DFT results

According to LAK, RuO₂ (space group Pa3̄, no. 205) has a mean density of states in a window of roughly ±0.4 eV centred on EF of 0.498 states/eV per atom. At the DFT-HSE06 level, GaSe (space group Fm3̄m, no. 225) shows an atomic volume of 20.5 Å^3/atom. As measured, GaSe (P63/mmc) has a volume of 24.24 Å³/atom (diffraction). At the DFT-r2SCAN level, Mn substituting for Ir in IrCoPt (space group I4mm) (1 in 18) shows a mean density of states in a window of roughly ±0.4 eV centred on EF of 0.977 states/eV per atom, a spin polarization near the Fermi level of 1.45 % and a maximum local spin moment of 3.795 Bohr magnetons. According to GW (G0W0@r²SCAN), a neutral O vacancy (next to 1 Hf and 2 Sn) in HfSn2GeO8 (space group P-4m2) (24-atom cell) has a computed max. energy gap near EF of 3.728 eV and a computed HOMO-LUMO energy gap ΔEHL of 3.728 eV. According to DFT-PBEsol, Hf7TiC8 (space group C2/m) has a K0 of 248 GPa. According to DFT-HSE06, K on the Rb site in CuRbCs₄O₂Se (space group P4/mmm, no. 123) (substitution level 1/4) (remark: doubtful: it includes the strain energy of another functional's geometry) has a substitution energy E_sub of -0.02 eV. According to DFT-r2SCAN, AlGa₆BN₄As₄ (space group P1, no. 1) has a heat of formation of -0.27 eV/atom. According to DFT-r2SCAN, the (010) facet of ordered Ga₀.₇₅Al₀.₂₅N (space group Cm, no. 8) (6.3 Å thick layer) has an E_surf of 2.08 J/m2. According to DFT-HSE06, Sn substituting for Ga (site 1 of 2) in In3GaO6 (space group R-3) (1 in 4) has a computed max. energy gap near EF of 2.480 eV and a computed HOMO-LUMO energy gap ΔEHL of 0.000 eV. At the DFT-r2SCAN level, a neutral Zn vacancy (site 5 of 5) in Cd3Zn5Se8 (space group Pmm2) (32-atom cell, from the pure elements) shows an energy of formation of 3.79 eV. At the optPBE-vdW level, As on the S site (site 5 of 5) in Sn₄S₅SeTe₂ (space group Pm, no. 6) (substitution level 1/10) shows a mean density of states in a window of roughly ±0.4 eV centred on EF of 0.244 states/eV per atom. At the DFT-HSE06 level, the (010) facet of ordered Mg₀.₂Hg₀.₈Te (space group R3m, no. 160) (9.2 Å thick layer) shows a computed smallest direct gap of 1.574 eV. According to DFT-PBEsol, the (100) facet of MnSr₂O₃F (space group P4/nmm, no. 129) (7.6 Å thick layer) (remark: not the ground state; doubtful: the gap is so narrow that the bands may be crossed or inverted) has a computed band gap of 0.13 eV. According to HSEsol, the (110) facet of Ag₅ScY₄ (space group P4/mmm, no. 123) (9.9 Å thick layer) has a computed band gap of 0.00 eV. According to DFT-r2SCAN, the (10-10) surface of Mn6Ge2P (space group P-62m) (10.9 Å film) has an average nearest-neighbor distance of 2.410 Å, a film thickness (nucleus to nucleus) of 9.597 Å and a closest atom–atom distance of 2.293 Å. According to HSE12s, Au on the Cu site in SnCuTi₂ (space group P4/mmm, no. 123) (substitution level 1/8) has a mean density of states in a window of roughly ±0.4 eV centred on EF of 0.713 states/eV per atom. At the HLE16 level, S on the O site (site 4 of 6) in MnRbO₂ (space group P1̄, no. 2) (substitution level 1/12) (remark: not the ground state) shows a computed max. energy gap near EF of 1.237 eV and a computed HOMO-LUMO energy gap ΔEHL of 1.237 eV. At the DFT (LDA) level, Au substituting for Pd in La2Pd2O5 (space group P42/m) (1 in 8) shows a net magnetic moment of the simulation cell (spin only) of 0.967 Bohr magnetons and a maximum local spin moment of 0.337 Bohr magnetons. At the r²SCAN+rVV10 level, a 2D sheet of Pt₂VMoSe₈ (space group P2, no. 3) (1L nanosheet) (remark: doubtful) shows a magnetic moment of 0.08 μB per atom. According to MS-B86bl, neutral antisite Te on the In sublattice in Bi₂InTe₄ (space group R3̄m, no. 166) (28 atoms per supercell) has a mean density of states in a window of roughly ±0.4 eV centred on EF of 0.355 states/eV per atom. At the DFT-r2SCAN level, a neutral Xe interstitial in Pt₇Rh₂La₃ (space group C2/m, no. 12) (36-atom supercell, referenced to the pure elements) shows an energy of formation of 8.04 eV. According to DFT-r2SCAN, Ru2PtGa3 (space group P4/mmm) has an a of 3.047 Å and a cell parameter along the c axis of 8.950 Å. According to MACE-MPA-0 (machine-learned potential), a neutral vacant O site (site 1 of 3) in PbTiSr₂O₆ (space group P2₁/c, no. 14) (40-atom supercell, referenced to the pure elements) has an energy of formation of 2.07 eV. At the HSE12 level, HgCsBrICl (space group P2₁/m, no. 11) shows a computed band gap of 3.49 eV. At the DFT-r2SCAN level, Co substituting for Fe in Fe2NiB2 (space group P4/mbm) (1 in 16) shows a mean density of states in a window of roughly ±0.4 eV centred on EF of 0.524 states/eV per atom, a spin polarization near the Fermi level of -31.91 %, a net magnetic moment of the simulation cell (spin only) of 36.51 Bohr magnetons and a maximum local spin moment of 2.249 Bohr magnetons. At the PBEsol+DMFT level, the (112̄0) facet of VS (space group P6̄m2, no. 187) (9.3 Å thick layer) shows a largest lasting magnetic moment of any d shell in the paramagnetic regime of 1.938 Bohr magnetons and a max. instantaneous d moment of 2.534 Bohr magnetons. At the PBE0 level, InAl₃Fe₆Si₆ (space group P1, no. 1) shows a computed band gap of 1.60 eV. At the M05-2X level, Se on the Te site (site 5 of 7) in Hg₃Cd₄Te₇ (space group C2, no. 5) (substitution level 1/14) shows a computed max. energy gap near EF of 2.862 eV and a computed HOMO-LUMO energy gap ΔEHL of 2.862 eV. At the DFT-HSE06 level, neutral antisite In on the Ga sublattice in Ga₂In₃Ba₃ (space group P6₃/mmc, no. 194) (32 atoms per supercell) shows a mean density of states in a window of roughly ±0.4 eV centred on EF of 0.411 states/eV per atom. According to TM, the (112̄0) facet of HgSbAs (space group R3m, no. 160) (7.8 Å thick layer) has an IP of 4.84 eV. According to DFT-PBEsol, CsAsF₄ (space group C2, no. 5) has an atomic volume of 21.3 Å^3/atom. When CsAsF4 (P21) is measured, the volume is 21.10 Å³/atom (diffraction). At the DFT-r2SCAN level, a neutral vacant Rb site in CrLiRbO₄ (space group P31c, no. 159) (42 atoms per supercell) shows a net magnetic moment of the simulation cell (spin only) of 1 Bohr magnetons and a maximum local spin moment of 0.080 Bohr magnetons.